First-principles data

| formula | space group | case | theory | remark | result | expt. |
|---|---|---|---|---|---|---|
| wurtzite-type AlN with zinc substituted on 8.33% and silicon on 8.33% of the cation sites | - | (0001) epitaxial film, -2% biaxial strain, alloy modeled by one Al₄₀Zn₄Si₄N₄₈ SQS | PBEsol | not checked against measurements | lattice parameter a 3.047 Å; c-axis lattice parameter 5.056 Å | - |
| cubic rocksalt (B1) AlN with magnesium and vanadium substituting 33.3% and 16.7% of the cations, respectively | - | zero pressure, one Al₂₄Mg₁₆V₈N₄₈ SQS | r²SCAN+rVV10 | not checked against measurements | lattice parameter a 4.150 Å | - |
| Sc,F-codoped polar orthorhombic Hf₀.₅Zr₀.₅O₂ (Pca2₁) with Sc on 6.25% of cation sites and F on 3.12% of anion sites | - | zero pressure, one Hf₁₅Zr₁₅Sc₂O₆₂F₂ SQS | PBEsol | not checked against measurements | lattice parameter a 5.239 Å; cell length b 5.032 Å; c-axis lattice parameter 5.061 Å | - |
| w-GaN with 12.5% Ge and 4.17% compensating vacancies on the cation sublattice | - | zero pressure, one Ga₄₀Ge₆N₄₈ SQS | r2SCAN | not checked against measurements | lattice parameter a 3.180 Å; c-axis lattice parameter 5.171 Å | - |
| HfO₂ (Pca2₁) doped with Ce at 9.38% of the cation sublattice | - | zero pressure, one Hf₂₉Ce₃O₆₄ SQS | LDA | - | lattice parameter a 5.208 Å; cell length b 5.019 Å; c-axis lattice parameter 5.045 Å | - |
| tetragonal diplatinum silicide | I4/mmm | - | r2SCAN | - | lattice parameter a 3.943 Å; c-axis lattice parameter 5.959 Å | a = 3.93, c = 5.91 Å (tetragonal) |
| polar orthorhombic (Pca21) Hf₀.₅Zr₀.₅O₂ with In on 12.5% of the cation sites and Ta on 12.5% of the cation sites | - | zero pressure, one Hf₁₂Zr₁₂In₄Ta₄O₆₄ SQS | LDA | not checked against measurements | lattice parameter a 5.198 Å; cell length b 4.985 Å; c-axis lattice parameter 5.015 Å | - |
| polar orthorhombic (Pca21) Hf0.5Zr0.5O2 with Ca on 3.12% of the cation sites and compensating vacancies on 1.56% of the O sites | - | (001) film at +2% biaxial strain, one quasi-random Zr16Hf15CaO63 cell | r²SCAN+rVV10 | not checked against measurements | lattice parameter a 5.358 Å; cell length b 5.146 Å; c-axis lattice parameter 5.025 Å | - |
| polar orthorhombic (Pca21) HfO2 with Y on 6.25% of the cation sites, compensating vacancies on 1.56% of the O sites and uncompensated vacancies on 3.12% of the O sites | - | stress-free, one quasi-random Hf30Y2O61 cell | r2SCAN | not checked against measurements; an electronic state is unsure | lattice parameter a 5.253 Å; cell length b 5.049 Å; c-axis lattice parameter 5.073 Å | - |
| HfO₂:Be (Pca2₁, 3.12% cation-site substitution, 1.56% of O sites vacant for charge balance) | - | (001) epitaxial film, 0% biaxial strain, alloy modeled by one Hf₃₁BeO₆₃ SQS | r2SCAN | not checked against measurements | lattice parameter a 5.248 Å; cell length b 5.045 Å; c-axis lattice parameter 5.050 Å | - |
| ZrO₂:Lu (Pca2₁, 6.25% cation-site substitution, 1.56% of O sites vacant for charge balance) | - | zero pressure, one Zr₃₀Lu₂O₆₃ SQS | PBEsol | not checked against measurements | lattice parameter a 5.261 Å; cell length b 5.061 Å; c-axis lattice parameter 5.094 Å | - |
| zinc-blende phase of AlN in which beryllium substitutes for 2.08% of the cations and oxygen for 2.08% of the anions | - | zero pressure, one Al₄₇BeN₄₇O SQS | LDA | not checked against measurements | lattice parameter a 4.335 Å | - |
| Chevrel-phase YMo₆S₈ | - | - | r2SCAN | - | lattice parameter a (hexagonal setting) 9.143 Å; c (hexagonal axes) 11.319 Å | - |
| zinc blende GaN doped with 45.8% Sc on the cation sites | - | zero pressure, one Ga₂₆Sc₂₂N₄₈ SQS | LDA | - | lattice parameter a 4.615 Å | - |
| SrPb | Cmcm | axes c < a < b | r2SCAN | - | lattice parameter a 5.110 Å; unit cell dimension b 12.249 Å; c-axis lattice parameter 4.670 Å | a = 5.018, b = 12.23, c = 4.648 Å (diffraction, on the paper's own axes) |
| SrTiO₃–BaZrO₃ perovskite superlattice with (001) orientation | - | 3 and 1 cation planes in turn, stress-free, space group Pc, pseudocubic axes a ≤ b | r²SCAN+rVV10 | not checked against measurements | lattice parameter a 3.988 Å; unit-cell dimension b 3.988 Å; c-axis lattice constant 3.970 Å; volume per f.u. 63.13 Å3; average inter-octahedral bond angle at the shared anions 169.1 °; maximum deviation of the cell angles from 90° 0.2 ° | - |
| zinc blende Al0.75Sc0.25N with Ga on 25% of the cation sites | - | stress-free, one quasi-random Al24Sc12Ga12N48 cell | PBEsol | - | lattice parameter a 4.524 Å | - |
| SrTl | Pm-3m | - | r2SCAN | - | lattice parameter a 4.065 Å | a = 4.032 Å (CsCl type (B2), X-ray diffraction) |
| zinc blende GaN doped with 33.3% Lu on the cation sites | - | zero pressure, one Ga₃₂Lu₁₆N₄₈ SQS | r2SCAN | not checked against measurements | lattice parameter a 4.701 Å | - |
| polar orthorhombic (Pca21) Hf0.5Zr0.5O2 with Al on 6.25% of the cation sites, Gd on 6.25% of the cation sites and compensating vacancies on 3.12% of the O sites | - | stress-free, one quasi-random Hf14Zr14Al2Gd2O62 cell | LDA | not checked against measurements | lattice parameter a 5.177 Å; cell length b 5.012 Å; c-axis lattice parameter 5.020 Å | - |
| Nb,N-codoped polar orthorhombic Hf₀.₅Zr₀.₅O₂ (Pca2₁) with Nb on 6.25% of cation sites and N on 3.12% of anion sites | - | zero pressure, one Hf₁₅Zr₁₅Nb₂O₆₂N₂ SQS | r2SCAN | not checked against measurements | lattice parameter a 5.268 Å; cell length b 5.041 Å; c-axis lattice parameter 5.077 Å | - |
| wurtzite GaN with Mg on 12.5% of the cation sites and Si on 12.5% of the cation sites | - | stress-free, one quasi-random Ga36Mg6Si6N48 cell | r2SCAN | not checked against measurements | lattice parameter a 3.175 Å; c-axis lattice parameter 5.152 Å | - |
| zinc-blende GeSi | F-43m | ordered model | PBEsol | - | lattice parameter a 5.560 Å | - |
| w-AlN:Lu with Lu at 16.7% of cation sites | - | (0001) epitaxial film, -3% biaxial strain, alloy modeled by one Al₄₀Lu₈N₄₈ SQS | r2SCAN | not checked against measurements | lattice parameter a 3.115 Å; c-axis lattice parameter 5.175 Å | - |
| layered hexagonal (held flat) AlN with Zn on 25% of the cation sites and V on 12.5% of the cation sites | - | stress-free, one quasi-random Al30Zn12V6N48 cell | r2SCAN | not checked against measurements | lattice parameter a 3.315 Å; c-axis lattice parameter 4.322 Å | - |
| rutile (100) TiO₂/ZrO₂ SL | - | 5/1 cation-layer stacking, stress-free, P2 symmetry, ideal rutile axes | r²SCAN+rVV10 | not checked against measurements; the rutile cell can't hold a distortion that may lower it | lattice parameter a 4.632 Å; unit-cell dimension b 4.620 Å; c-axis lattice constant 3.014 Å; volume per f.u. 32.25 Å3; maximum deviation of the cell angles from 90° 0.1 ° | - |
| w-Al₀.₇₅Sc₀.₂₅N:Y with Y at 16.7% of cation sites | - | (0001) epitaxial film, -2% biaxial strain, alloy modeled by one Al₂₈Sc₁₂Y₈N₄₈ SQS | LDA | not checked against measurements | lattice parameter a 3.268 Å; c-axis lattice parameter 5.113 Å | - |
| zinc blende ZnO doped with 4.17% Be on the cation sites | - | zero pressure, one Zn₄₆Be₂O₄₈ SQS | r²SCAN+rVV10 | not checked against measurements | lattice parameter a 4.506 Å | - |
| HfO₂:Er (Pca2₁, 12.5% cation-site substitution, 3.12% of O sites vacant for charge balance) | - | zero pressure, one Hf₂₈Er₄O₆₂ SQS | HSE06 | not checked against measurements | lattice parameter a 5.257 Å; cell length b 5.071 Å; c-axis lattice parameter 5.121 Å | - |
| ZrO₂ (Pca2₁) doped with Sn at 6.25% of the cation sublattice | - | zero pressure, one Zr₃₀Sn₂O₆₄ SQS | LDA | not checked against measurements | lattice parameter a 5.217 Å; cell length b 5.014 Å; c-axis lattice parameter 5.033 Å | - |
| Hf₀.₅Zr₀.₅O₂:Sr (Pca2₁, 3.12% cation-site substitution, 1.56% of O sites vacant for charge balance) | - | (001) epitaxial film, +2% biaxial strain, alloy modeled by one Zr₁₆Hf₁₅SrO₆₃ SQS | PBEsol | not checked against measurements | lattice parameter a 5.358 Å; cell length b 5.141 Å; c-axis lattice parameter 5.020 Å | - |
| planar-constrained hexagonal h-AlN with 12.5% of the cations replaced by Sc | - | zero pressure, one Al₄₂Sc₆N₄₈ SQS | LDA | - | lattice parameter a 3.329 Å; c-axis lattice parameter 4.143 Å | - |